{"compound": "orthorhombic Zr2Ag", "space_group": "Cmmm", "method": "GGA-PBEsol", "volume per atom [Å³ per atom]": 20.0, "experiment": "Zr2Ag (I4/mmm): volume = 21.08 Å³/atom (diffraction)"}